Simulation summary

Compound, Space group, Theory, Mean atomic volume [Å3/atom], experiment
Sr4AgO6, C2/c, r2SCAN meta-GGA, 15.2, -
CsAl2SbTe2, P-4m2, HSE06+D3, 32.4, -
RaZn2As2, I4/mmm, r²SCAN+rVV10, 23.5, -
Sr2NiMoO6, I4/m, r²SCAN+U, 12.2, volume = 12.16 Å³/atom (diffraction)
NiZrTe2, P3m1, r2SCAN meta-GGA, 26.9, -
TaIrAu, Pnma, r2SCAN meta-GGA, 16.2, -
Ca3Zr2Bi3, P63/mcm, r²SCAN+rVV10, 27.8, -
Ru3As2P, Pnma, DFT (PBEsol), 14.4, -
Pd3Pt5Au4, P-1, r2SCAN meta-GGA, 15.9, -
NbMnCo2Sb2, I-42d, r2SCAN meta-GGA, 17.1, -
CdInAsTe, Pmn21, r2SCAN meta-GGA, 31.6, -
ZnAlSbTe, Pca21, r²SCAN+rVV10, 28.6, -
Be2Sn3Se3S3Cl4, P2/m, r2SCAN meta-GGA, 29.6, -
Cu16ZnGa15Se16S15At, P1, r²SCANh, 20.5, -
CrVO4-type InPO4, -, r2SCAN meta-GGA, 12.2, volume = 11.75 Å³/atom (diffraction)
Li2Mn2Al3, I4/mmm, r2SCAN meta-GGA, 15.1, -
BaB2O4, Aea2, r²SCAN+rVV10, 13.8, "BaB2O4 (R3c): volume = 13.70 Å³/atom (153 K, diffraction)"
RhIrGa2, P4/mmm, r2SCAN meta-GGA, 13.7, -
MoCoZn, F-43m, r2SCAN meta-GGA, 14.5, -
Ba24In15SbP32, P1, HSEsol, 29.4, -
Zr3As, Cmcm, r2SCAN meta-GGA, 21.0, -
La16Au24Al7I, Cm, r2SCAN meta-GGA, 24.4, -
Zr32N43, C2/m, r2SCAN meta-GGA, 13.7, -
Fe3Co4Ge, P4/mmm, r2SCAN meta-GGA, 11.6, -